Simulation summary

tetragonal AgCu2PSe4 (space group I-42m), temperature: 600, carriers: holes, doping: 19 / r²SCAN's bands with HSE06's correction to the gap (with spin-orbit coupling) / calculated E_gap with SO coupling 1.23 eV
Y7Ac8ScO24 (space group P-1) / hybrid DFT (HSE06) / calculated E_gap with SO coupling 5.85 eV
triclinic Cs8TlPb6BiO12 (space group P1) / hybrid DFT (HSE06) / calculated E_gap with SO coupling 1.69 eV / density 6.18 g/cc / formation energy with respect to competing phases 10 meV/atom
ZnMo3Te4 (space group P-1) / r²SCANh / calculated E_gap with SO coupling 1.27 eV
monoclinic lanthanum yttrium tantalum oxide La2YTa3O12 (space group C2/c) / HSEsol / calculated E_gap with SO coupling 5.59 eV / density 7.88 g/cc / formation energy with respect to competing phases 18 meV/atom
orthorhombic TiGe7O16 (space group Cmmm) / hybrid DFT (HSE06) / calculated E_gap with SO coupling 3.24 eV
orthorhombic Sb2TeSe2 (space group Pnma), temperature: 600, carriers: electrons, doping: 19 / r²SCAN's bands with HSE06's correction to the gap (with spin-orbit coupling) / calculated E_gap with SO coupling 1.21 eV
rhombohedral zinc titanium molybdenum oxide ZnTiMoO6 (space group R3) / r²SCANh / calculated E_gap with SO coupling 4.16 eV / formation energy with respect to competing phases 83 meV/atom
tetragonal gallium telluride Ga2Te5 (space group I4/m), temperature: 600, carriers: holes, doping: 19 / r²SCAN's bands with HSE06's correction to the gap (with spin-orbit coupling) / calculated E_gap with SO coupling 1.46 eV [experiment: Ga2Te5 (I4/m): smallest direct gap = 1.36 eV (film, optical absorption corrected for scattering)]
triclinic Cs5Ta4ReOF28 (space group P1) / hybrid DFT (HSE06) / calculated E_gap with SO coupling 3.18 eV
wurtzite GaP (space group P63mc), temperature: 300, bands: hse06, carriers: holes, doping: 19 / derived from HSE06 and from r²SCAN's bands fitted to HSE06's (with spin-orbit coupling) / calculated E_gap with SO coupling 2.14 eV [experiment: GaP (P63mc): band gap = 2.19 eV (nanostructure, film, 10 K, photoluminescence excitation)]
monoclinic TlNi3ScHf3Te8 (space group Pm) / hybrid DFT (HSE06) / calculated E_gap with SO coupling 0.42 eV
Li5Cu3Ti3GeO12 (space group P-1) / r²SCANh / calculated E_gap with SO coupling 2.34 eV / density 4.50 g/cc / formation energy with respect to competing phases 12 meV/atom
tetragonal MgCd3Si4P8 (space group P-4) / HSEsol / calculated E_gap with SO coupling 1.89 eV / density 3.62 g/cc / formation energy with respect to competing phases -1 meV/atom
rhombohedral ordered Mg0.9375Cd0.0625Te2 (space group R-3) / HSEsol / calculated E_gap with SO coupling 1.65 eV / density 5.51 g/cc / formation energy with respect to competing phases 4 meV/atom
tetragonal thallium indium gallium telluride Tl2In4Ga4Te19 (space group P-4), temperature: 600, carriers: electrons, doping: 19 / r²SCAN's bands with HSE06's correction to the gap (with spin-orbit coupling) / calculated E_gap with SO coupling 1.43 eV